Computed values

With PBEsol+DMFT at 600 K, paramagnetic, we obtain for K2MnVO4 [Pc] (double counting: following, kelvin: 600) a largest dynamically screened local magnetic moment along a single axis in the paramagnetic phase (DMFT) of 4.8 μB and a largest DMFT instantaneous local moment m_inst along the spin quantisation axis of 4.80 μB.
With PBE, we obtain for FeHfTa4O13 [Amm2] a density ρ of 7.44 g cm⁻³, a signed distance to the hull of all other phases (positive above) of 35 meV/atom, an E_coh per atom of 7.16 eV per atom and a total DOS at the Fermi energy of 0.18 per eV per atom.
With r2SCAN, we obtain for LiScW2O8 [No. 3] a total magnetic moment per atom of 0.00 μB/atom.
Calculations on PbAuI3 [No. 148] with r2SCAN+rVV10 yield a G-modulus of 5 GPa and a Young's modulus of 15 GPa.
Calculations on RbPdCrF6 [No. 38] (transition: Néel) with PBE linear response, mean field yield a mean-field T_N from linear-response exchange constants of 338 K.
Calculations on Na2ZnSiTe4 [No. 7] with HSEsol yield a theoretical energy gap of 2.57 eV.
Calculations on PdPtBr4 [No. 2] with r2SCAN+rVV10 yield a formation energy from the elements of -0.33 eV per atom.
With r2SCAN+U, we obtain for ScCr2F7 [C2/m] a max. atomic moment of 2.95 μB, a magnetization of 0.00 T and an energy of the lowest non-ferromagnetic order relative to the ferromagnetic state of -100 meV per magnetic atom.
With r2SCAN, we obtain for Ta2CN [No. 194] a V/N of 10.9 Å^3/atom.
With r2SCAN, we obtain for Li2TiWO6 [R3] a theoretical energy gap of 3.42 eV.
Calculations on MgNi2Ga [No. 225] with r2SCAN yield a V/N of 12.5 Å^3/atom.
With LDA, we obtain for cuprite (Cu2O) (compare: mixture) a theoretical Kohn–Sham gap in the local-density approximation (LDA) of 0.71 eV. Experiment gives it a band gap of 2.17 eV (cuprite).
Calculations on open-framework Si (Si24) with LAK yield a V/N of 21.8 Å^3/atom. Measurements on Si (Fd-3m) find a volume of 20.02 Å³/atom (298 K, diffraction).
Calculations on NbIr [No. 62] with r2SCAN yield a density ρ of 14.16 g cm⁻³, an E_coh per atom of 7.34 eV per atom and a total DOS at the Fermi energy of 0.567 per eV per atom. When NbIr (L1_0, P4/mmm) is measured, the density is 15.2 g/cm³.
Calculations on Cs2CoO3 [No. 63] with r2SCAN+U yield a formation energy from the elements of -1.33 eV per atom.
With r2SCAN+rVV10, we obtain for PbSn2Br6 [No. 12] a density ρ of 5.37 g cm⁻³, a signed distance to the hull of all other phases (positive above) of 13 meV/atom and an E_coh per atom of 3.00 eV per atom.
Calculations on CsFeSe2 [C2/c] (element: Fe) with r2SCAN+rVV10 yield a maximum isomer shift difference Δδ between ⁵⁷Fe sites of 0.00 mm/s and a ⁵⁷Fe quadrupole splitting of 0.21 mm/s.
Calculations on AgAuIn2Se4 [No. 7] with r2SCAN+rVV10 yield a bulk modulus of 39 GPa.
With r2SCAN, we obtain for NaLu5C2O4 [No. 12] a formation energy from the elements of -2.37 eV per atom.
With r2SCAN, we obtain for Li2CaZn5Fe2O10 [No. 1] (remark: the magnetic order is undecided) a max. atomic moment of 3.68 μB, a magnetization of 0.00 T and an energy of the lowest non-ferromagnetic order relative to the ferromagnetic state of 0.0 meV per magnetic atom.
With HSE06, we obtain for LiCu2PS4 [No. 121] a V/N of 18.2 Å^3/atom.
Calculations on BaGe2 [No. 212] with r2SCAN yield a density ρ of 5.60 g cm⁻³, a signed distance to the hull of all other phases (positive above) of 50 meV/atom and an E_coh per atom of 3.85 eV per atom. As measured, BaGe2 (orthorhombic BaSi2 type, Pnma) has a density of 5.14 g/cm³.
Calculations on ordered ZrPTe0.5S0.5 [No. 99] (spin-paired calculation) with r2SCAN yield a V/N of 20.6 Å^3/atom.
With r2SCAN, we obtain for KCl9 [Cmmm] a total magnetic moment per atom of 0.00 μB/atom.